Computed values

PBE gives tetragonal AgLiO (I4/mmm, #139) (I4/mmm symmetry prior to optimization) a V/N of 14 Å3/atom. PBEsol gives orthorhombic GeNi₂Si (Pmc2₁, #26) (biaxial ε∥ = +1%, (010) plane) a V/N of 13 Å3/atom. PET-OMat-S (machine-learned potential) gives monoclinic C₄NbTa₃ (C2/m, #12) (ε_[010] = +0.8%, uniaxial) a V/N of 11 Å3/atom. PBEsol gives tetragonal O₅SbTa (I4mm, #107) (P = 10 GPa) a V/N of 17 Å3/atom. PBEsol predicts that tetragonal F₄MgSr (P4/mmm, #123) has a V/N of 13 Å3/atom. Experiment gives F4MgSr (P21) a volume of 13.20 Å³/atom (150 K, diffraction). PBE predicts that orthorhombic BaFe₄Se₆Sr (Amm2, #38) (spin-unpolarized) has a V/N of 22 Å3/atom. LDA predicts that rhombohedral Bi₂O₆PbSn (R3, #146) (biaxial ε∥ = +2%, (101̄0) plane) has a V/N of 15 Å3/atom. PBEsol predicts that monoclinic AlLa₃O₆ (Pm, #6) (remark: doubtful: it relaxed to a cell whose proportions differ from the given one's by over 8%) has a V/N of 14 Å3/atom.